First-principles data

LDA predicts that orthorhombic Ba1 Ge1 Pd1 Ru1 Si1 (C222) (superlattice with a 2 + 2 repeat) has a density of states within about 0.4 eV of the Fermi level of 0.375 states/eV per atom. r2SCAN+SOC predicts that Cu3Au-type VIr3 has a density of states within about 0.4 eV of the Fermi level of 0.617 states/eV per atom. LDA predicts that hcp copper (P6_3/mmc) has a density of states within about 0.4 eV of the Fermi level of 0.306 states/eV per atom. PBEsol predicts that Pt2AuIn (I4/mmm) has a density of states within about 0.4 eV of the Fermi level of 0.297 states/eV per atom. HSE06 predicts that hexagonal Au1 In2 (P6_3/mmc) has a density of states within about 0.4 eV of the Fermi level of 0.290 states/eV per atom. AM05 predicts that rhombohedral Pd3 Pt3 Ti2 (R-3m) (superlattice with a 1 + 1 repeat) (remark: doubtful: the average over energy may be far from the value at the Fermi level itself, and can even change the other way) has a density of states within about 0.4 eV of the Fermi level of 0.728 states/eV per atom. rMS-RPBEl predicts that orthorhombic Hf1 Pb2 (Cmcm) has a density of states within about 0.4 eV of the Fermi level of 0.455 states/eV per atom. mBEEF predicts that monoclinic Fe7 Hf1 Zr1 (Cm) (superlattice with a 1 + 1 repeat) has a density of states within about 0.4 eV of the Fermi level of 0.682 states/eV per atom, a spin polarisation near the Fermi level of -28.09 % and a largest spin moment on one atom of 2.535 μB. r2SCAN gives monoclinic Co2 Fe3 Mn3 (P2_1/m) (superlattice with a 2 + 2 repeat) (remark: doubtful: the average over energy may be far from the value at the Fermi level itself, and can even change the other way) a density of states within about 0.4 eV of the Fermi level of 1.126 states/eV per atom. Measurements on Co1 Mn1 Si1 (Pnma) find an ordered moment of 2.6 μB (for Mn, 4.2 K, neutron diffraction). HSE06 predicts that orthorhombic Co1 Mn1 Si1 (Pnma) has a density of states within about 0.4 eV of the Fermi level of 0.127 states/eV per atom, a spin polarisation near the Fermi level of 59.68 % and a largest spin moment on one atom of 3.561 μB. mBEEF predicts that Lu3InC (Pm-3m) (remark: doubtful: the average over energy may be far from the value at the Fermi level itself, and can even change the other way) has a density of states within about 0.4 eV of the Fermi level of 0.195 states/eV per atom. PBEsol gives tetragonal Al4 Rh1 (I4/m) (remark: doubtful: the average over energy may be far from the value at the Fermi level itself, and can even change the other way) a density of states within about 0.4 eV of the Fermi level of 0.387 states/eV per atom. PBEsol predicts that orthorhombic Bi1 Ni2 Sb1 (Amm2) has a density of states within about 0.4 eV of the Fermi level of 0.571 states/eV per atom. OFR2 gives trigonal Cu2 Sc3 (P-3m1) a density of states within about 0.4 eV of the Fermi level of 0.953 states/eV per atom. PBEsol gives orthorhombic Cd1 In1 Pt10 (Cmmm) (superlattice with a 1 + 1 repeat) (remark: doubtful: the average over energy may be far from the value at the Fermi level itself, and can even change the other way) a density of states within about 0.4 eV of the Fermi level of 0.857 states/eV per atom. LDA gives rhombohedral Al2 Ir1 Pt1 (R-3m) (superlattice with a 4 + 4 repeat) a density of states within about 0.4 eV of the Fermi level of 0.364 states/eV per atom.